Calculated properties

In experiments on LiIrAl2 (Fm-3m), a = 6.006 Å (diffraction). According to PBEsol, LiIrAl2 [Fm-3m] has a density of 7.805 g/cc, a mean nearest-neighbor separation of 2.596 Å, a lattice parameter a of 5.995 Å and a mean distance between the iridium site and the 8 closest atoms of 2.596 Å. According to PBEsol, Al2PSb [R3m] has a density of 3.484 g/cc, a mean nearest-neighbor separation of 2.450 Å, a lattice parameter a of 4.106 Å, a lattice parameter c of 20.25 Å and a mean distance between the aluminum site and the 4 closest atoms of 2.524 Å. Experiment gives Sb (Fm-3m) a = 4.61 Å (diffraction). Experiment gives Sb (hexagonal, R-3m) a density of 6.69 g/cm³ (293 K). At the PBE level, Sb [Fm$\bar{3}$m, No. 225] shows a density of 7.363 g/cc, a mean nearest-neighbor separation of 3.386 Å, a lattice parameter a of 4.789 Å and a mean distance between the antimony site and the 12 closest atoms of 3.386 Å. At the PBEsol level, ScGaO3 [R32] (R32 order with 75% unlike pairs) shows a density of 5.059 g/cc and a mean nearest-neighbor separation of 1.994 Å. According to PBE, TaSbO$_{5}$ [Pm, No. 6] has a density of 6.427 g/cc, a mean nearest-neighbor separation of 1.938 Å, a lattice parameter a of 3.895 Å, a cell parameter along the b axis of 3.863 Å, a lattice parameter c of 6.817 Å and an angle β between the conventional lattice vectors a and c of 105.4 degrees. Experiment gives Ge (P43212) a density of 5880 kg/m³ (γ, tP12, metastable, decompressed from high pressure) and a = 5.93, c = 6.98 Å (γ, tP12, metastable, decompressed from β-Ge). According to PBE, Ge [P43212] has a density of 5.578 g/cc, a mean nearest-neighbor separation of 2.521 Å, a lattice parameter a of 6.017 Å, a lattice parameter c of 7.165 Å and a d$_{min}$(Ge–any atom) of 2.521 Å. At the PBE level, Sr$_{2}$TaSnO$_{6}$ [P4/mmm, No. 123] shows a density of 6.636 g/cc, a mean nearest-neighbor separation of 2.201 Å, a lattice parameter a of 4.134 Å, a lattice parameter c of 8.357 Å and a mean distance between the tantalum site and the 6 closest atoms of 2.033 Å. Experiment gives Li4ZrO4 (monoclinic, Cc) a density of 3.86 g/cm³. At the PBEsol level, Li$_{4}$ZrO$_{4}$ [Cmcm, No. 63] shows a density of 3.189 g/cc, a mean nearest-neighbor separation of 1.950 Å, a lattice parameter a of 8.166 Å, a cell parameter along the b axis of 7.315 Å, a lattice parameter c of 6.381 Å and a mean distance between the zirconium site and the 4 closest atoms of 1.976 Å. In the lab, GeO2 (P3121) shows a density of 4.228 g/cm³ (hexagonal, α-quartz type) and a = 4.987, c = 5.652 Å (alpha-quartz type, 300 K, diffraction). According to PBEsol, alpha-quartz GeO$_{2}$ has a density of 4.251 g/cc, a mean nearest-neighbor separation of 1.754 Å, a lattice parameter a of 4.987 Å, a lattice parameter c of 5.692 Å and a d$_{min}$(Ge–any atom) of 1.754 Å. In experiments on TaPbS2 (P63/mmc), a = 3.32 Å (hexagonal). At the PBE level, TaPbS$_{2}$ [P6$_{3}$/mmc, No. 194] shows a density of 8.462 g/cc, a mean nearest-neighbor separation of 2.604 Å, a lattice parameter a of 3.373 Å, a lattice parameter c of 18.01 Å and a mean distance between the lead site and the 2 closest atoms of 2.957 Å. According to PBEsol, Bi$_{2}$O$_{2}$S [I4/mmm, No. 139] has a density of 9.215 g/cc, a mean nearest-neighbor separation of 2.479 Å, a lattice parameter a of 3.819 Å, a lattice parameter c of 11.91 Å and a mean distance between the sulfur site and the 20 closest atoms of 3.454 Å. According to PBEsol, InGe [F-43m] has a density of 5.437 g/cc, a mean nearest-neighbor separation of 2.649 Å, a lattice parameter a of 6.118 Å and a mean distance between the indium site and the 4 closest atoms of 2.649 Å. Measurements on RbI (cubic, Fm-3m) find a density of 3.55 g/cm³ (298 K). At the PBE level, CsCl-type RbI [Pm$\bar{3}$m, No. 221] shows a density of 3.899 g/cc, a mean nearest-neighbor separation of 3.888 Å, a lattice parameter a of 4.489 Å and a mean distance between the rubidium site and the 8 closest atoms of 3.888 Å. At the r2SCAN+rVV10 level, MoPtS$_{4}$ [C2/m, No. 12] shows a density of 6.174 g/cc, a mean nearest-neighbor separation of 2.405 Å, a lattice parameter a of 12.27 Å, a cell parameter along the b axis of 3.400 Å, a lattice parameter c of 6.187 Å and an angle β between the conventional lattice vectors a and c of 119.1 degrees. According to PBEsol, YAlN$_{2}$ [C2, No. 5] has a density of 4.372 g/cc, a mean nearest-neighbor separation of 1.958 Å, a lattice parameter a of 10.65 Å, a cell parameter along the b axis of 6.170 Å, a lattice parameter c of 6.046 Å and an angle β between the conventional lattice vectors a and c of 124.3 degrees. When TiO2 (rutile, P42/mnm) is measured, the density is 4.17 g/cm³. At the PBE level, TiO$_{2}$ [P3$_{2}$21, No. 154] shows a density of 2.200 g/cc, a mean nearest-neighbor separation of 1.819 Å, a lattice parameter a of 5.749 Å, a lattice parameter c of 6.317 Å and a mean distance between the titanium site and the 4 closest atoms of 1.819 Å. According to PBE, WMoO$_{6}$ [Cmcm, No. 63] (67% unlike-species pairs, Cmcm ordering) has a density of 5.401 g/cc, a mean nearest-neighbor separation of 1.824 Å, a lattice parameter a of 7.579 Å, a cell parameter along the b axis of 8.095 Å and a lattice parameter c of 7.532 Å. At the PBEsol level, Ta$_{2}$Mo$_{2}$CN$_{3}$ [C2/m, No. 12] shows a density of 12.35 g/cc, a mean nearest-neighbor separation of 2.153 Å, a lattice parameter a of 12.05 Å, a cell parameter along the b axis of 2.948 Å, a lattice parameter c of 5.054 Å and an angle β between the conventional lattice vectors a and c of 114.4 degrees. As measured, Au5Zn8 (I-43m) has a = 9.268 Å (gamma-brass type). At the PBE level, γ-Au5Zn8 [I-43m] shows a density of 11.96 g/cc, a mean nearest-neighbor separation of 2.671 Å, a lattice parameter a of 9.427 Å and an average distance from the Au site to its first coordination shell of 2.858 Å. Experiment gives unstrained Co (α, fcc, Fm-3m) a density of 8.7 g/cm³ (high-temperature phase). At the PBE level, face-centered cubic Co (biaxial ε$_{∥}$ = -1.2%, (001) plane) shows a density of 9.002 g/cc, a mean nearest-neighbor separation of 2.465 Å, a shortest Co–neighbor distance in the first coordination shell of 2.465 Å, a maximum distance from Co to its first-shell neighbors of 2.498 Å and a relative change in the (001) interplanar spacing of 1.418 %. According to PBEsol, ScBa$_{2}$NbO$_{6}$ [P4/mmm, No. 123] has a density of 6.130 g/cc, a mean nearest-neighbor separation of 2.161 Å, a lattice parameter a of 4.088 Å, a lattice parameter c of 8.243 Å and a mean distance between the barium site and the 12 closest atoms of 2.905 Å. According to PBEsol, GdLaSi$_{4}$ [I$\bar{4}$m2, No. 119] has a density of 5.658 g/cc, a mean nearest-neighbor separation of 2.589 Å, a lattice parameter a of 4.154 Å, a lattice parameter c of 13.89 Å and a mean distance between the lanthanum site and the 12 closest atoms of 3.152 Å. Experiment gives unstrained CdO (rock-salt, Fm-3m) a density of 8.2 g/cm³. According to PBEsol, CdO [F$\bar{4}$3m, No. 216] (biaxial ε$_{∥}$ = -2%, (110) plane) has a density of 6.625 g/cc, a mean nearest-neighbor separation of 2.185 Å, a shortest O–neighbor distance in the first coordination shell of 2.185 Å, a maximum distance from O to its first-shell neighbors of 2.192 Å and a relative change in the (110) interplanar spacing of 2.661 %. According to rev-vdW-DF2, AlI [C2/m, No. 12] has a density of 4.074 g/cc, a mean nearest-neighbor separation of 2.774 Å, a lattice parameter a of 14.02 Å, a cell parameter along the b axis of 3.888 Å, a lattice parameter c of 18.84 Å and an angle β between the conventional lattice vectors a and c of 102.2 degrees.